First-principles data

- Ge2SSe (R-3m): DFT (PBE) wavenumber of the lowest-lying optical phonon at the Brillouin zone centre (negative if imaginary) -112.4 1/cm
- trigonal tellurium (P3121), biaxially strained by +2% in the (0001) plane: r²SCAN+D3(BJ) wavenumber of the lowest-lying optical phonon at the Brillouin zone centre (negative if imaginary) 86.31 1/cm
- CaGa2P2 (P63/mmc): DFT (r2SCAN) wavenumber of the lowest-lying optical phonon at the Brillouin zone centre (negative if imaginary) 60.84 1/cm
- CdTeMoO6 (P-421m), -1% biaxial strain in the (001) plane: PET-MAD-S 1.6+D3(BJ) (machine-learned potential) wavenumber of the lowest-lying optical phonon at the Brillouin zone centre (negative if imaginary) 40.30 1/cm
- MnFeNi2 (Pmm2): MEAM (force field) wavenumber of the lowest-lying optical phonon at the Brillouin zone centre (negative if imaginary) 45.93 1/cm
- Ti2SnGeO8 (Cmm2): DFT (PBEsol) (remark: doubtful) wavenumber of the lowest-lying optical phonon at the Brillouin zone centre (negative if imaginary) -32.29 1/cm
- NiAgCu2 (P-3m1): DFT (PBEsol) wavenumber of the lowest-lying optical phonon at the Brillouin zone centre (negative if imaginary) 62.89 1/cm
- LiGaO2 (R-3m), on the lattice of LiInO2: DFT (PBEsol) wavenumber of the lowest-lying optical phonon at the Brillouin zone centre (negative if imaginary) -95.66 1/cm, mean electronic dielectric constant ε_∞ 4.173, orientationally averaged refractive index in the long-wavelength limit 2.043, birefringence n_∥ − n_⊥ relative to the optic axis -0.263 [experiment: unstrained LiGaO2 (Pna21): electronic permittivity 3.027 (along a, ellipsometry), refractive index 1.7768 (single crystal, at 500 nm, middle principal value)]
- Zn2PCl (P3m1): PBE+D3(BJ) wavenumber of the lowest-lying optical phonon at the Brillouin zone centre (negative if imaginary) 41.80 1/cm
- cubic Laves phase lanthanum dialuminide (Fd-3m): DFT (PBEsol) wavenumber of the lowest-lying optical phonon at the Brillouin zone centre (negative if imaginary) 106.9 1/cm
- anatase-type ZrO2 (I41/amd): DFT (r2SCAN) wavenumber of the lowest-lying optical phonon at the Brillouin zone centre (negative if imaginary) 136.6 1/cm, mean electronic dielectric constant ε_∞ 4.122, orientationally averaged refractive index in the long-wavelength limit 2.030, birefringence n_∥ − n_⊥ relative to the optic axis -0.037 [experiment: ZrO2 (phase not stated): electronic permittivity 4.8 (refractive index squared), refractive index 2.13, size of the birefringence 0.07]
- Ga2SeS (R3m): PBE+D3(BJ) wavenumber of the lowest-lying optical phonon at the Brillouin zone centre (negative if imaginary) 63.30 1/cm
- AgTlI2 (I4/mcm), biaxially strained by -1% in the (001) plane: DFT (PBEsol) wavenumber of the lowest-lying optical phonon at the Brillouin zone centre (negative if imaginary) 22.30 1/cm
- MgZnO2 (R3m), biaxially strained by -2.4% in the (0001) plane: DFT (PBEsol) wavenumber of the lowest-lying optical phonon at the Brillouin zone centre (negative if imaginary) 105.2 1/cm, mean electronic dielectric constant ε_∞ 3.811
- ZnGa2As2 (Cmmm): PET-OMat-S (machine-learned potential) wavenumber of the lowest-lying optical phonon at the Brillouin zone centre (negative if imaginary) -38.61 1/cm
- HfTi3O8 (Immm), biaxially strained by +2.25% in the (001) plane: DFT (PBEsol) wavenumber of the lowest-lying optical phonon at the Brillouin zone centre (negative if imaginary) -194.0 1/cm, mean electronic dielectric constant ε_∞ 7.198, orientationally averaged refractive index in the long-wavelength limit 2.683